D019 Fe3Sn (P63/mmc), +1% uniaxial strain along [1-100] / r²SCAN / volume per atom: 14.2 Å³/atom; vs measured: unstrained Fe3Sn (P63/mmc): volume 13.98 Å³/atom (diffraction)
NbRuIrCu (Pmmm) / MACE-MPA-0 (machine-learned potential) / frequency of the lowest Γ-point optical mode (negative values denote imaginary frequencies): 116.4 cm^-1
MgHgSn2P4 (I-4), -0.8% uniaxial strain along [001] / MACE-MPA-0 (machine-learned potential) / frequency of the lowest Γ-point optical mode (negative values denote imaginary frequencies): 43.37 cm^-1
Cu4ZnAl (C2/m), (100) plane strained biaxially by +1.5% / r²SCAN (remark: doubtful: it relaxed to a cell whose proportions differ from the given one's by over 8%) / volume per atom: 12.4 Å³/atom
CsRbIn2O4 (I-4) / r2SCAN+D4 / ΔH_f: -1.70 eV/atom
rhombohedral BaTiO3 (R3m), -2.4% [1-100] uniaxial strain / GGA-PBEsol / volume per atom: 12.6 Å³/atom; vs measured: unstrained BaTiO3 (R3m): volume 12.83 Å³/atom (diffraction)
VPd2Cu (P4/mmm) / r²SCAN / bulk modulus K: 191 GPa
HfCuSn (F-43m) / GGA-PBEsol / frequency of the lowest Γ-point optical mode (negative values denote imaginary frequencies): 158.7 cm^-1 / e-ph coupling constant: 0.368 / electron mean free path λ (300 K): 5.803 nm
CdZn4S3Te2 (R3m), (11-20) plane strained biaxially by +0.75% / HSE06 / computed energy band gap: 1.19 eV
CoAl3 (P4/mmm) / HISS / N(E) within ~0.2 eV of E_F: 0.282 states/eV per atom / average Fermi velocity: 8.416 10⁵ m/s / elastic modulus C11: 292.8 GPa / elastic modulus C12: 54.60 GPa / elastic modulus C13: 50.37 GPa / elastic modulus C33: 180.1 GPa
MgZrN2 (I4_1/amd) / PET-OMat-S (machine-learned potential) / frequency of the lowest Γ-point optical mode (negative values denote imaginary frequencies): 172.9 cm^-1
Ta6TiVCo4 (Amm2) / r2SCAN-L / computed energy band gap: 0.00 eV
WMoRu2 (P4/mmm) / r²SCAN / frequency of the lowest Γ-point optical mode (negative values denote imaginary frequencies): 119.4 cm^-1
NaBeP (P-6m2) / GGA-PBEsol / m_h* (harmonic average over directions): 0.590 m0 / G_VRH: 35.09 GPa / E_VRH: 86.36 GPa / elastic modulus C11: 178.1 GPa / elastic modulus C12: 41.17 GPa
TeBiI (P3m1) / LDA / ΔH_f: -0.52 eV/atom; vs measured: formation enthalpy -82.58 kJ/mol (298 K, EMF data of Aliev and Babanly 2008)
Na2InGaTe4 (I-42m) / r²SCAN / computed lowest direct band-gap energy E_dir: 0.971 eV
FeSi-type MnSi, (001) plane strained biaxially by +0.75% / optB86b-vdW / computed energy band gap: 0.00 eV; vs measured: unstrained MnSi (P213): band gap 0 eV (a metal, no gap)
Ba2PtAu (Amm2), at p = 6 GPa / SevenNet-l3i5 (machine-learned potential) (remark: without LO-TO splitting) / highest-frequency Γ mode without LO–TO splitting: 111 cm^-1
GaSbO4 (F-43m) / HSE06 / volume per atom: 24.8 Å³/atom
B2 CoGa (Pm-3m), at p = 3 GPa / GGA-PBEsol / bulk modulus K: 216 GPa
ZnPd5As (P4/mmm) / HSE06 (remark: without LO-TO splitting) / highest-frequency Γ mode without LO–TO splitting: 242 cm^-1
Sn3Si6C (Imm2), (001) plane strained biaxially by +3% / HSE06 / N(E) within ~0.2 eV of E_F: 0.083 states/eV per atom / E_strain: 16.83 meV per atom / direction-averaged in-plane stress σ_ip (positive for tension): 4.071 GPa
CdInAsS (R3m) / HSE06 / computed energy band gap: 0.88 eV
AgY2Sc (P4/mmm), with the lattice vectors of MgY2Sc / GGA-PBEsol (remark: doubtful: it relaxed to a cell whose proportions differ from the given one's by over 8%) / N(E) within ~0.2 eV of E_F: 1.545 states/eV per atom / average Fermi velocity: 2.291 10⁵ m/s / Drude plasma energy ħω_p averaged over directions: 3.330 eV / intraband plasma energy for polarisation parallel to the basal plane: 3.654 eV / intraband plasma energy for polarisation parallel to the c axis: 2.560 eV / (ρλ)_avg over directions: 13.11 10⁻¹⁶ Ω m²